crystal & space group & method & modulus of elasticity in shear [GPa] & Young's modulus (Y) [GPa] & Poisson's ratio σ & density ρ [g/cc] & bulk modulus −V(∂P/∂V) [GPa] & Ranganathan–Ostoja-Starzewski anisotropy index & experimental value \\
\hline
Y4Ag3Zn & P4/mmm & r²SCAN & 32.5 & 84.6 & 0.30 & 6.57 & 70.5 & 0.14 & - \\
YTi2Si2 & I4/mmm & r²SCAN & 69.7 & 173 & 0.24 & 4.32 & 110 & 0.46 & - \\
Zr3NiPd3As4 & Pm & r²SCAN & 58.6 & 154 & 0.31 & 8.07 & 135 & 0.17 & - \\
Y$_{6}$Pd$_{5}$Cu & Cmmm, No. 65 & r²SCAN & 33.3 & 89.2 & 0.34 & 7.33 & 92.4 & 0.03 & - \\
SrZnAl$_{2}$ & Cmcm, No. 63 & r²SCAN & 32.6 & 79.8 & 0.23 & 3.78 & 46.6 & 0.88 & - \\
C$_{3}$H$_{5}$LiO$_{4}$ & P2$_{1}$/c, No. 14 & r2SCAN+rVV10 & 8.4 & 21.9 & 0.31 & 1.58 & 11.8 & 4.4 & - \\
double perovskite Ba$_{2}$LuNbO$_{6}$ & - & r²SCAN & 93.8 & 234 & 0.25 & 7.19 & 154 & 0.12 & - \\
In3SnO6 & R-3 & r²SCAN & 51.6 & 139 & 0.35 & 6.88 & 151 & 0.33 & - \\
CaAu2Bi & Fm-3m & r²SCAN & 10.4 & 29.9 & 0.43 & 11.6 & 71.7 & 8.9 & - \\
SrPtIrO$_{6}$ & P312, No. 149 & r²SCAN & 40.9 & 109 & 0.33 & 7.47 & 94.6 & 0.73 & - \\
BaSr$_{12}$Ag$_{6}$ & Im$\bar{3}$, No. 204 & r²SCAN & 7.5 & 19.6 & 0.30 & 3.82 & 16.0 & 0.44 & - \\
K$_{3}$TaF$_{8}$ & P6$_{3}$mc, No. 186 & r²SCAN & 14.3 & 37.5 & 0.31 & 4.09 & 32.6 & 0.09 & - \\
Ta$_{9}$O$_{21}$(PO$_{4}$) & I$\bar{4}$, No. 82 & r²SCAN & 88.5 & 231 & 0.31 & 7.32 & 198 & 1.6 & - \\
MgHgSi$_{2}$P$_{4}$ & I$\bar{4}$, No. 82 & r²SCAN & 41.4 & 106 & 0.28 & 4.01 & 82.1 & 0.70 & - \\
6H-ZnSe & P63mc & r²SCAN & 30.0 & 78.0 & 0.30 & 5.27 & 65.1 & 0.17 & ZnSe (F-43m): shear modulus = 29.1 GPa, Poisson's ratio = 0.28 (polycrystal, CVD), density = 5.27 g/cm³ (300 K); ZnSe (cubic, F-43m): Young's modulus = 67.2 GPa; ZnSe (zincblende, F-43m): bulk modulus = 62.4 GPa \\
Sc$_{5}$ZrIr$_{4}$ & P4/mmm, No. 123 & r²SCAN & 61.5 & 159 & 0.30 & 10 & 128 & 0.41 & - \\
NaPbB$_{5}$O$_{9}$ & P2$_{1}$/c, No. 14 & r²SCAN & 26.5 & 63.9 & 0.20 & 4.01 & 30.0 & 2.6 & - \\
Y$_{3}$Cu$_{7}$Al$_{2}$ & R$\bar{3}$m, No. 166 & r²SCAN & 41.2 & 109 & 0.32 & 6.55 & 104 & 0.20 & - \\
Na$_{2}$NiGaF$_{7}$ & Imma, No. 74 & r2SCAN+U & 38.1 & 96.7 & 0.27 & 3.79 & 69.0 & 0.16 & - \\
LaPt$_{3}$Si & P4mm, No. 99 & r²SCAN & 57.3 & 153 & 0.34 & 13.3 & 156 & 0.13 & - \\
CaPt3AuB & P6/mmm & r²SCAN & 59.4 & 159 & 0.34 & 13.9 & 162 & 0.55 & - \\
ScRh$_{6}$SiAs$_{3}$ & P$\bar{6}$m2, No. 187 & r²SCAN & 69.6 & 188 & 0.35 & 9.29 & 207 & 0.16 & - \\
ZrNi$_{5}$B$_{2}$ & Immm, No. 71 & r²SCAN & 115 & 297 & 0.29 & 8.08 & 238 & 0.70 & - \\
NaFe$_{3}$(SO$_{4}$)$_{2}$(OH)$_{6}$ & C2, No. 5 & r2SCAN+U & 40.5 & 99.0 & 0.22 & 3.14 & 55.6 & 0.52 & NaFe3(SO4)2(OH)6 (natrojarosite, R-3m): density = 3.11 g/cm³ \\
Ba$_{2}$MgPt$_{2}$ & Immm, No. 71 & r²SCAN & 17.7 & 46.5 & 0.32 & 8.33 & 40.6 & 0.37 & - \\
Ni2IrCu & Cmmm & r²SCAN & 106 & 277 & 0.31 & 13.1 & 239 & 0.82 & - \\
Zr$_{5}$Ga$_{2}$Sb & I4/mcm, No. 140 & r²SCAN & 64.6 & 164 & 0.27 & 7.14 & 118 & 0.06 & - \\
monoclinic Zn$_{3}$(BO$_{3}$)$_{2}$ & - & r²SCAN & 31.3 & 84.8 & 0.36 & 4.25 & 76.9 & 3.1 & - \\
SiO$_{2}$ & C2/m, No. 12 & r²SCAN & 19.3 & 49.5 & 0.29 & 1.68 & 35.7 & 2.1 & SiO2 (amorphous): Young's modulus = 70 GPa (293 K); SiO2 (amorphous, fused silica): shear modulus = 31.2 GPa (listed as c44 of the isotropic solid), bulk modulus = 38 GPa; SiO2 (amorphous, vitreous): Poisson's ratio = 0.17 (298 K); SiO2 (phase not stated): density = 2.66 g/cm³ (specific gravity) \\
FrCl & Pm$\bar{3}$m, No. 221 & r2SCAN+rVV10 & 12.5 & 31.2 & 0.25 & 5.91 & 20.9 & 0.05 & - \\
LaRuAl$_{11}$ & C2/m, No. 12 & r²SCAN & 52.6 & 134 & 0.27 & 4.01 & 95.1 & 0.43 & - \\
CdZn$_{2}$O$_{3}$ & Cc, No. 9 & r²SCAN & 30.2 & 84.4 & 0.39 & 6.15 & 133 & 2.3 & - \\